Computed values

L21 AlCo2Nb by DFT (LDA) → density of states within about 0.4 eV of the Fermi level 0.778 states/eV per atom, spin polarisation near the Fermi level -0.73 %, largest spin moment on one atom 0.800 μB [measured: ordered moment 0.67 μB (for Co)]
BiNb2O8Sb (Cm), superlattice with a 2 + 2 repeat by M06 → computed band gap 4.0 eV
ordered Hf2Zr0.5Ti0.5N (Cmmm), superlattice with a 1 + 1 repeat by PET-OMAD-S (machine-learned potential) → energy of formation -0.9 eV per atom
CuIn2AsS2 (I-4m2) by N12 → reflectance at 589 nm 28.44 %, refractive index at 589 nm 3.142, extinction coefficient at 589 nm 0.638, refractive index at 193 nm 1.413, extinction coefficient at 193 nm 2.197
AuSiSr (P-6m2) by DFT (PBEsol) → density of states within about 0.4 eV of the Fermi level 0.546 states/eV per atom
GeSSe (P21/c), superlattice with a 2 + 2 repeat by rev-vdW-DF2 → mean electron mass 0.55 electron masses
Y2SnGe (Amm2), 3 + 3 superlattice by DFT (r2SCAN) → density 6.099 g/cm³, mean distance to the nearest neighbour 2.906 Å, lattice constant a 12.40 Å, lattice constant b 4.380 Å, lattice constant c 11.11 Å, mean distance from Ge to its 9 nearest neighbours 3.024 Å
B3C2Gd2 (Cmmm) by HISS → density of states within about 0.4 eV of the Fermi level 0.190 states/eV per atom, spin polarisation near the Fermi level 13.48 %, largest spin moment on one atom 6.993 μB
MoWN4 (P-6m2), 2 + 2 superlattice by DFT (r2SCAN) → volume 10 Å³ per atom
HfVFeNi (P4mm) by PET-OMat-S (machine-learned potential) → energy of formation -0.2 eV per atom
ordered CuIn0.5Ga0.5O2 (R-3m), superlattice with a 2 + 2 repeat by hybrid DFT (HSE06) → mean electron mass 0.48 electron masses
cadmium cyanamide (R-3m) by hybrid DFT (HSE06) → computed band gap 3.6 eV
AsCaHMn (P4/nmm) by DFT (PBEsol) → net moment 0.4 μB per atom
ordered Sr0.5Ca0.5AuBi (P3m1), superlattice with a 1 + 1 repeat by DFT (r2SCAN) → energy of formation -0.8 eV per atom
K6OSe2 (P-3m1) by hybrid DFT (HSE06) → onset of strong absorption (10 per μm) 3.786 eV, reflectance at 589 nm 10.05 %, refractive index at 589 nm 1.928, extinction coefficient at 589 nm 0.000, refractive index at 193 nm 2.098, extinction coefficient at 193 nm 1.583
InVO4 (I41/a) by MS0 → median energy of the optical transitions 6.261 eV
HfFeIr2Co2Al2 (P-4m2) by hybrid DFT (HSE06) → computed band gap 0.0 eV
FeB-type zirconium monogermanide by vdW-DF3-opt1 (remark: doubtful: it includes the strain energy of another functional's geometry) → energy of formation -0.9 eV per atom
sudovikovite (platinum diselenide) by r2SCAN+D3(BJ) → volume 21 Å³ per atom [measured: volume 20.18 Å³/atom (diffraction)]
Ag2AsBaSb (I4mm), superlattice with a 1 + 1 repeat by WC → density of states within about 0.4 eV of the Fermi level 0.385 states/eV per atom
3C-silicon carbide (F-43m) by DFT (PBEsol) → volume 10 Å³ per atom [measured: volume 10.35 Å³/atom (diffraction)]
niobium disulfide (R3m) by r2SCAN+D3(BJ) → volume 19 Å³ per atom
AgAuO4P2 (Pm), superlattice with a 2 + 2 repeat by HSE06+D3 → computed band gap 1.0 eV
ordered Si0.5Ge0.5 (P21), superlattice with a 2 + 2 repeat by DFT (LDA) → median energy of the optical transitions 2.364 eV